DFT results

- B2 YRh in Pm-3m, at 4 gigapascals: r2SCAN average volume per atom 19.3 Å³ per atom [lab value: YRh (Pm-3m) at ambient pressure: volume 19.77 Å³/atom (diffraction)]
- BiSbS2I2 in Pmn21, +1.5% axial strain in the [100] direction: SevenNet-0+D3(BJ) (machine-learned potential) average volume per atom 29.5 Å³ per atom
- W2MoO9 in P-3m1, +1.2% biaxial strain in the (0001) plane: MACE-MPA-0 (machine-learned potential) average volume per atom 14.5 Å³ per atom
- FeNbO4 in Cmmm: CHGNet 0.3.0 (machine-learned potential) (remark: not the ground state) average volume per atom 11.5 Å³ per atom [lab value: FeNbO4 (P2/c): volume 10.82 Å³/atom (diffraction)]
- Ga4Br7 in R-3m, ε_biax = +1.5% in the (0001) plane: r2SCAN average volume per atom 32.8 Å³ per atom
- Mg2Zn5O7 in R3m, at 16 gigapascals: PBEsol average volume per atom 10.8 Å³ per atom
- ordered Sc0.6Al0.4N in R-3m: PBE average volume per atom 10.3 Å³ per atom
- Cu2OSe in P-4m2, ε_biax = +1.6% in the (001) plane: PBE average volume per atom 15.9 Å³ per atom
- In2AlPAs2 in I-4m2: LDA average volume per atom 24.8 Å³ per atom
- Ba4BiSb in Cmcm: PBEsol average volume per atom 44.3 Å³ per atom
- Ga2AlN3 in P3m1, +1.6% axial strain in the [0001] direction: PBEsol average volume per atom 11.2 Å³ per atom
- Ruddlesden-Popper Ba2SnO4, ε_biax = -2.4% in the (001) plane: rigid-ion Morse (force field) average volume per atom 15.8 Å³ per atom [lab value: unstrained Ba2SnO4 (I4/mmm): volume 16.17 Å³/atom (diffraction)]
- SnGe3SSe3 in Pm, -1.5% uniaxial strain along [001]: LDA average volume per atom 21.9 Å³ per atom
- ordered Sr2Mo0.5W0.5CrO6 in I4/mmm: MACE-MPA-0 (machine-learned potential) (remark: not the ground state) average volume per atom 12.9 Å³ per atom
- Li3Fe3OF7 in Cc: PBE+U average volume per atom 11.7 Å³ per atom
- Mn3Co4 in R-3m: MEAM (force field) average volume per atom 11.4 Å³ per atom
- BaMn2As2 in I4/mmm, ε_biax = +2% in the (110) plane: SevenNet-0 (machine-learned potential) average volume per atom 21.6 Å³ per atom
- K4PbO4 in P-1, at 1.5 GPa: PBE average volume per atom 21.3 Å³ per atom [lab value: K4PbO4 (P-1) at ambient pressure: volume 20.79 Å³/atom (diffraction)]
- ordered Cd0.5Zn0.5Te in R3m: bond-order (force field) average volume per atom 30.7 Å³ per atom
- 4H-Ag in P63/mmc: PBEsol average volume per atom 16.7 Å³ per atom [lab value: volume 18.04 Å³/atom (diffraction)]
- ordered Ba0.5Sr0.5TiO3 in Fm-3m, ε_biax = +1.5% in the (001) plane: MACE-MPA-0 (machine-learned potential) average volume per atom 12.9 Å³ per atom
- In in R-3m: PBE average volume per atom 27.6 Å³ per atom [lab value: In (I4/mmm): volume 25.49 Å³/atom (diffraction)]
- 9R-BaMnO3 in R-3m: MACE-MPA-0+D3(BJ) (machine-learned potential) (remark: not the ground state) average volume per atom 13.5 Å³ per atom [lab value: volume 12.93 Å³/atom (diffraction)]
- IrCo3 in P-6m2, ε_biax = +1% in the (0001) plane: PET-OMat-S (machine-learned potential) average volume per atom 12.2 Å³ per atom